formula & space group & system & method & remark & volume per atom [Å³ per atom] & experiment \\
\hline
Cd7ZnSeTe7 & R3m & - & Stillinger-Weber (force field) & - & 32.4 & - \\
C$_8$H$_{20}$Cu$_2$I$_2$N$_4$S$_4$ & P$\bar{1}$ & - & HSE06+D3 & - & 12.4 & volume 12.75 Å³/atom (296 K, diffraction) \\
MnNi3S4 & P-43m & - & LDA & - & 15.7 & - \\
TaBiPb$_2$O$_6$ & C2/m & under biaxial strain of -3% in the (100) plane & PBEsol & - & 14.3 & - \\
RbTaP2O8 & C2/m & +0.5% uniaxial strain along [001] & r2SCAN & - & 15.9 & - \\
BaAs$_2$O$_6$ & C2/c & under uniaxial strain of +0.75% in the [001] direction & HSE06 & - & 14.3 & - \\
CuPtW$_2$Mo$_3$Ti & Pm & - & PET-OMat-S (machine-learned potential) & - & 15.4 & - \\
monoclinic ordered Rb$_2$Te$_{0.5}$S$_{0.5}$Se$_2$ & Cm, No. 8 & ε$_{biax}$ = +2.4% in the (100) plane & HSE06 & - & 37.0 & - \\
LiGaPb2O6 & P-31m & - & r2SCAN & - & 11.8 & - \\
LiAg$_2$SbTe$_4$ & I$\bar{4}$2m & - & WC & - & 32.4 & - \\
CdTl$_2$MgF$_6$ & P4/mmm & at p = 3 GPa & PBEsol & - & 14.8 & - \\
AgAuNiBi & P3m1 & - & rev-vdW-DF2 & - & 19.4 & - \\
MoSr$_3$S$_6$ & C2/m & - & LDA & doubtful: it relaxed to a cell whose proportions differ from the given one's by over 8% & 23.3 & - \\
NiMnPd$_6$S$_8$ & P2/m & under uniaxial strain of +0.5% in the [100] direction & PET-OMat-S (machine-learned potential) & - & 17.4 & - \\
Pd$_2$EuSi$_2$ & P4/nmm & - & HSEsol & - & 17.6 & - \\
Ca2NiO4 & I4/mmm & no spin & r2SCAN & - & 11.4 & - \\